Na3Ag3Sb2 (R-3m) | HSE06 | lattice parameter along the a axis 5.774 angstrom | cell parameter along the c axis 22.02 angstrom | density 4.983 g cm⁻³ | average distance from each atom to its closest neighbor 2.969 angstrom | min. Sb–1NN distance 2.735 angstrom | maximum distance from Sb to its first-shell neighbors 2.735 angstrom
MgIr3 (Imm2) | optPBE-vdW | frequency of the lowest Γ-point optical mode (negative values denote imaginary frequencies) 111.9 cm-1
InAl2NP2 (P3m1), at 8 GPa | PET-OMat-S (machine-learned potential) | mean atomic volume 17.7 Å³/atom
ordered Ta0.2Nb0.8 (R-3m) | r2SCAN+rVV10 | density of electronic states g(E) within roughly 0.2 eV on either side of the Fermi level 1.335 states/eV per atom
lithium tetraselenophosphate (I-42m) | SCAN | calculated band-gap energy 2.36 eV
CO2 (R-3m), at 1.5 GPa | DD-PBE0 | calculated band-gap energy 11.73 eV
CsSnGaCl6 (P312) | PBEsol+D3(BJ) | conduction-band effective mass 1.28 m_e
ordered Si0.5Sn0.25Ge0.25 (Cc), +2% uniaxial strain along [001], other dimensions held | HSE06 | calculated direct band gap 1.061 eV | strain-induced change in total energy 4.401 meV atom⁻¹ | longitudinal stress in uniaxial tension (+) or compression (−) 2.904 GPa
BaHBrCl (Pm), at 2 GPa | HSE06 | calculated band-gap energy 6.39 eV
ScZrTe (P4/nmm) | mBEEF | ΔH_f -0.82 eV/atom
K2NaAuF6 (Fm-3m) | r2SCAN (remark: doubtful: a missing or small moment may come from starting with too little spin, or none) | ΔH_f -2.21 eV/atom
HgHfCl6 (R-3) | PET-OMat-S (machine-learned potential) (remark: without LO-TO splitting) | highest Γ-point phonon frequency 326 cm-1
MgBeGe2P4 (I-4), -3.6% biaxial strain in the (001) plane, other dimensions held | r2SCAN | strain-induced change in total energy 30.87 meV atom⁻¹ | average in-plane stress (tensile positive) -7.522 GPa
Hg4ZnSe2Te3 (R3m), -3% biaxial strain in the (11-20) plane, other dimensions held | Stillinger-Weber (force field) (remark: without LO-TO splitting) | highest Γ-point phonon frequency 307 cm-1
In4Al2P3Sb3 (P3m1), +1.6% uniaxial strain along [11-20] | PBEsol (remark: without LO-TO splitting) | highest Γ-point phonon frequency 419 cm-1
orthorhombic calcium metagermanate perovskite, +1% uniaxial strain along [001] | r2SCAN | static k value 18.7; vs experiment: CaGeO3 (perovskite, Pnma): static permittivity = 25 (approximate, decompressed high-pressure phase, infrared reflectivity)
ZrRh2Cu (Fm-3m) | HSE06 | density of electronic states g(E) within roughly 0.2 eV on either side of the Fermi level 0.479 states/eV per atom | mean Fermi speed 5.326 10⁵ m/s | shear modulus (VRH average) 59.45 GPa | VRH-averaged elastic modulus E 161.5 GPa | c11 230.7 GPa | c12 168.8 GPa
In3Al2P4Sb (R3m), +4.5% biaxial strain in the (0001) plane, other dimensions held | optB86b-vdW | density of electronic states g(E) within roughly 0.2 eV on either side of the Fermi level 0.035 states/eV per atom
Cd2HgS2Se (P1) | PET-OMat-S+D3(BJ) (machine-learned potential) | mean atomic volume 23.0 Å³/atom
Na2PtO2 (P-3m1) | PBEsol+U | frequency of the lowest Γ-point optical mode (negative values denote imaginary frequencies) 122.2 cm-1
Li3AgCl4 (R3m) | PBEsol (remark: without LO-TO splitting) | highest Γ-point phonon frequency 407 cm-1
Ag2HgPbTe4 (I-42m) | SevenNet-l3i5 (machine-learned potential) | ΔH_f -0.13 eV/atom
tungsten trioxide (P-421m) | SG4 | mean atomic volume 14.0 Å³/atom; vs experiment: WO3 (P21/c): volume = 13.22 Å³/atom (diffraction)
PtNiAl2 (I-4m2) | vdW-DF | ΔH_f -0.76 eV/atom